Task: estimate the DFT-PBEsol result for ZnSrBa2 (space group #99).
Answer: resistivity at 300 K 67.9 μΩ cm

Task: estimate the WC result for Ti2SiC (space group #123).
Answer: volume 13.0 Å³ per atom

Task: estimate the AM05 result for Ta2Pd (space group I4/mmm).
Answer: density of states within about 0.2 eV of the Fermi level 0.866 states/eV per atom and mean Fermi velocity 4.029 10⁵ m/s

Task: estimate the RS-DDH result for cubic ThO2 (-1.5% strain applied along the [111] axis).
Answer: calculated smallest direct gap 6.671 eV
When unstrained ThO2 (fluorite (cubic), Fm-3m) is measured, the band gap is 5.4 eV (single crystal, spectroscopic ellipsometry).